BLYP gives enargite-type Cu₃PS₄ a volume of 18.9 Å³/atom. When Cu3PS4 (Pmn21) is measured, the volume is 17.52 Å³/atom (diffraction).

optB88-vdW predicts that EuIr2Si2 (space group I4/mmm) has a volume of 17.3 Å³/atom. As measured, it has a volume of 16.78 Å³/atom (diffraction).

DFT-PBE gives dhcp La (space group P63/mmc) a shear modulus of a randomly oriented polycrystal of 15.6 GPa, an isotropic Young's modulus of 38.8 GPa, an isotropic transverse contraction ratio of 0.241, a single-crystal elastic constant C11 of 47.3 GPa, a single-crystal elastic constant C12 of 17.2 GPa and a single-crystal elastic constant C13 of 10.9 GPa. Experiment gives it a shear modulus of 14.9 GPa (dhcp), a Young's modulus of 37.9 GPa and a Poisson's ratio of 0.288 (A3 (hexagonal)).

DFT-PBE gives 3C-SiC (space group F4̄3m, cubic) a volume of 10.5 Å³/atom. Experiment gives it a volume of 10.35 Å³/atom (diffraction).

PBE+D3 predicts that Os₄EuSb₁₂ (space group Im3̄, cubic) has a volume of 23.8 Å³/atom.

DFT (LDA) gives half-Heusler SnIrMn a volume of 17.9 Å³/atom. Experimentally, SnIrMn (F-43m) has a volume of 19.69 Å³/atom (diffraction).

B3LYP gives β-FeB (space group Pnma, orthorhombic) a net spin moment of 1.41 μB per atom. As measured, it has a saturation moment per atom of 0.55 μB (beta-FeB type, 4 K, magnetometry).

PBE0 gives rutile ZnF₂ a NAC-corrected ω_max at Γ of 513 cm-1.